## barium zirconium oxide (BaZrO3) [I4/mcm], -1.5% [001] uniaxial strain
SevenNet-0 (machine-learned potential) results
remark: doubtful
volume: 15.3 A^3/atom
observed: unstrained BaZrO3 (Pm-3m): volume = 14.73 Å³/atom (diffraction)

## Fe3NiPt [P4mm], +2.4% [001] uniaxial strain
PBEsol results
volume: 12.1 A^3/atom

## yttrium monoaluminate (YAlO3) [R-3c]
HSE06@PBE results
calculated electronic band gap: 6.98 eV

## rhombohedral elemental antimony [R-3m], (0001) biaxial strain, ε_∥ = +2%, ε_⊥ = 0
PBEsol results
mean NN distance: 2.959 Å
smallest first-neighbour distance of antimony: 2.959 Å
maximum first-shell bond length around antimony: 3.350 Å

## CoNi6PtSi8 [Pm]
LDA results
remark: doubtful: it includes the strain energy of another functional's geometry
ΔE_f: -0.63 eV/atom

## MgB2H8 [P-3m1]
rev-vdW-DF2 results
ΔE_f: -0.11 eV/atom

## trigonal tellurium [P3121]
r2SCAN+D3(BJ) results
remark: without LO-TO splitting
ω_max(Γ): 138 1/cm
observed: highest zone-centre phonon = 141.1 cm⁻¹ (hexagonal (trigonal) tellurium, Raman)

## HfN3TiZr [I4mm]
MACE-MPA-0 (machine-learned potential) results
single-crystal elastic constant C44: 105.9 GPa
VRH Poisson's ratio: 0.292
longitudinal wave velocity of the polycrystalline aggregate: 7.087 km s⁻¹
transverse elastic wave velocity in the polycrystal: 3.844 km s⁻¹
Θ_D (elastic): 569.0 K

## Hf3ZrO8 [P-42m], +1.6% biaxial strain in the (001) plane
PBE results
strain energy per atom: 9.518 meV atom⁻¹
⟨σ_∥⟩ (tension positive): 8.426 GPa

## S9SeSn4V [P3m1], (0001) plane strained biaxially by +2.4%
PBE+D3(BJ) results
volume: 22.1 A^3/atom

## ZnNi2O4 [Fd-3m]
PBEsol results
density of electronic states g(E) within roughly 0.4 eV on either side of the Fermi level: 0.537 states/eV per atom
highest spin moment of any atom: 0.784 μ_B

## NiAg2Al5 [Pmm2], -1.2% biaxial strain in the (001) plane
PBEsol results
volume: 15.1 A^3/atom

## Sc2Se2Te [R3m], -1.5% biaxial strain in the (0001) plane
PBE+D3(BJ) results
lowest zone-center optical phonon frequency (negative if imaginary): 63.72 1/cm

## Mo2S3Se [Pmn21], +1.5% biaxial strain in the (010) plane
optB88-vdW results
calculated minimum direct band gap: 1.077 eV

## vanadium(II) selenide (VSe) [Cmcm]
LDA results
highest spin moment of any atom: 2.500 μ_B

## B2 cobalt monoaluminide [Pm-3m]
LAK results
density of electronic states g(E) within roughly 0.2 eV on either side of the Fermi level: 0.324 states/eV per atom